ZrHf2Y [Pmm2] by WC → volume 23.6 Å³ per atom
La2Se2HI [Pmm2] by PBE → calculated smallest direct gap 0.558 eV
VWSi2 [Pmmm] by LDA → formation energy -0.14 eV per atom
B2 CoFe [Pm-3m] by PBEsol → net magnetic moment 2.21 μB per atom [experimental value: net moment 2.42 μB/atom (at room temperature, by vibrating sample magnetometry, on an annealed powder)]
BaLaSn2O6 [R32], at 6 GPa by PBE → density of states within about 0.2 eV of the Fermi level 0.106 states/eV per atom
GaSbSe2Te [R3m] by PBE+D3(BJ) → volume 25.4 Å³ per atom
GaInY2O6 [P-6m2], pressurized to 4 GPa by PBE → volume 13.3 Å³ per atom
Li5SbO5 [C2/m], +1.5% axial strain in the [001] direction by PBE (remark: doubtful) → hole mass (harmonic mean over directions) 2.748 m_e